{"compound": "CuCdZnO3", "space_group": "P-3m1", "method": "r2SCAN+rVV10", "volume [Å³/atom]": 10.5}
{"compound": "L12 AlFe₃", "method": "MACE-MPA-0 (machine-learned potential)", "volume [Å³/atom]": 11.8}
{"compound": "Ba₂BiO₂SbTe₃", "space_group": "Cm", "method": "r2SCAN-L", "volume [Å³/atom]": 30.2}
{"compound": "ordered Si₀.₅Sn₀.₅", "space_group": "Cm", "system": "at 6 GPa", "method": "DFT-HSE06", "volume [Å³/atom]": 24.8}
{"compound": "Cd2PbSSeTe", "space_group": "I4mm", "method": "DFT-r2SCAN", "volume [Å³/atom]": 25.9}
{"compound": "bulk Janus 3R-MoSSe", "system": "-1.5% biaxial strain in the (0001) plane", "method": "r2SCAN+D3(BJ)", "volume [Å³/atom]": 18.7}
{"compound": "Au₂GaInSeTe₃", "space_group": "P1", "system": "at 6 GPa", "method": "DFT-r2SCAN", "volume [Å³/atom]": 26.0}
{"compound": "Sr2CuO4", "space_group": "I4/mmm", "method": "DFT-PBEsol", "volume [Å³/atom]": 12.8}
{"compound": "GaIn₂Te₃", "space_group": "P3̄m1", "system": "+1% biaxial strain in the (0001) plane", "method": "PET-MAD-S 1.6 (machine-learned potential)", "volume [Å³/atom]": 28.9}
{"compound": "CaNb₂O₆", "space_group": "C2/m", "system": "-1% biaxial strain in the (001) plane", "lab value": "unstrained CaNb2O6 (Pbcn): volume 12.41 Å³/atom (diffraction)", "method": "MACE-MPA-0 (machine-learned potential)", "volume [Å³/atom]": 14.2}
{"compound": "ordered ScSi₁.₅Ge₀.₅", "space_group": "R3̄m", "method": "OFR2", "volume [Å³/atom]": 16.4}
{"compound": "Al₂Ir₂NiTa₃Zn", "space_group": "Amm2", "method": "HSE12s", "volume [Å³/atom]": 15.0}
{"compound": "ordered Mg₀.₅Zn₀.₅Se", "space_group": "P4̄m2", "system": "at 4 GPa", "method": "DFT (LDA)", "volume [Å³/atom]": 22.6}
{"compound": "In₂Ti₅W", "space_group": "I4/mmm", "method": "vdW-DF3-opt1", "volume [Å³/atom]": 17.3}
{"compound": "C₂SiTi", "space_group": "P3m1", "method": "DFT-r2SCAN", "volume [Å³/atom]": 11.7}
{"compound": "dolomite-type B₂BaO₆Ti", "lab value": "volume 11.92 Å³/atom (diffraction)", "method": "r2SCANh", "volume [Å³/atom]": 12.0}